Computed values

We ran LDA on a 2D sheet of MoWTe4 (isotropic in-plane strain of -0.8%) (remark: without LO-TO splitting) and found that its top zone-centre optical mode is 294 cm⁻¹.
We ran r²SCAN on L12 TiAl3 [Pm-3m] and found that its mean density of states in a window of roughly ±0.2 eV centred on EF is 0.539 states/eV per atom, its mean magnitude of the group velocity on the Fermi surface is 5.455 10⁵ m/s and its total-energy difference E − E_C2/m is -251.5 meV per atom.
When laffittite (HgAgAsS3) ((001) plane strained biaxially by -1%) is calculated with PBE+D3(BJ), the electron effective mass m* is 0.56 m_e.
When SnCdTi4C2 [P-6m2] is calculated with SevenNet-l3i5 (machine-learned potential), the heat of formation is -0.7 eV atom⁻¹.
When GaLaO3 [Imma] is calculated with PBE, the heat of formation is -2.6 eV atom⁻¹.
When InSb is calculated with rev-vdW-DF2, the mean atomic volume is 37 Å³ per atom. In the lab, it shows a volume of 33.98 Å³/atom (diffraction).
We ran r²SCAN on InAlPSb [Pmm2] (+0.75% biaxial strain in the (010) plane) and found that its energy difference ΔE with respect to the unstrained lattice is 1.176 meV per atom and its mean in-plane stress σ∥ (positive = tensile) is 0.923 GPa.
When NbAs [I41md] (fixed NbP cell) is calculated with LDA (remark: without LO-TO splitting), the top zone-centre optical mode is 325 cm⁻¹. In experiments on unstrained NbAs (body-centred tetragonal, non-centrosymmetric (C4v), I41md), the highest zone-centre phonon is 275 cm⁻¹ (single crystal, 300 K, Raman spectroscopy).